{"formula": "FrCs₄HBr₄", "sg": "I4/m", "case": "uniaxial [100] strain of +3%", "xc": "PBEsol", "calculated smallest direct gap [eV]": 3.206}
{"formula": "intermetallic Sr₂Au", "sg": "Pnnm", "xc": "PBEsol", "formation energy [eV per atom]": -0.51}
{"formula": "K2BiIO6", "sg": "Fm-3m", "xc": "r2SCAN", "mean electron effective mass [electron masses]": 0.30}
{"formula": "hafnium nitride (Hf₄N)", "sg": "Pm3̄m", "xc": "SCAN", "calculated band gap [eV]": 0.00}
{"formula": "ordered Ga₀.₅In₀.₅As₀.₅Sb₀.₅", "sg": "P3m1", "case": "(112̄0) biaxial strain, ε = -0.75%", "xc": "r2SCAN", "lattice constant a [Å]": 4.309, "lattice constant c [Å]": 21.10, "density [g/cm³]": 5.561, "mean distance to the nearest neighbour [Å]": 2.592, "shortest distance from As to its first shell of neighbours [Å]": 2.448, "longest distance from As to its first shell of neighbours [Å]": 2.645}
{"formula": "potassium sodium iridium hydride (K₂NaIrH₆)", "sg": "Fm3̄m", "case": "(110) biaxial strain, ε = +1.6%", "xc": "LDA", "volume [Å³ per atom]": 12.4}
{"formula": "Li₅HF₄", "sg": "R3̄m", "case": "(0001) biaxial strain, ε = +1%", "xc": "r2SCAN", "strain normal to the (0001) plane [%]": -0.311}
{"formula": "L12 ZrPt3", "sg": "Pm-3m", "case": "+1.5% biaxial strain in the (001) plane", "measured": "unstrained ZrPt3 (Pm-3m): volume = 15.88 Å³/atom (diffraction)", "xc": "MS-B86bl", "volume [Å³ per atom]": 16.3}
{"formula": "intermetallic LiRhPdZn", "sg": "F4̄3m", "xc": "WC", "lowest optical phonon at the zone centre (negative if imaginary) [cm⁻¹]": 162.4}
{"formula": "intermetallic CaMg₅Bi₄", "sg": "P3̄m1", "xc": "r2SCAN", "elastic Debye temperature [K]": 198.3}
{"formula": "ScAgZnAl", "sg": "F-43m", "case": "+1% biaxial strain in the (001) plane", "xc": "PBEsol", "remark": "doubtful: the average over energy may be far from the value at the Fermi level itself, and can even change the other way", "density of states within about 0.2 eV of the Fermi level [states/eV per atom]": 0.307}
{"formula": "silver phosphide (Ag₃P)", "sg": "Pmmn", "xc": "rSCAN", "density of states within about 0.2 eV of the Fermi level [states/eV per atom]": 0.168}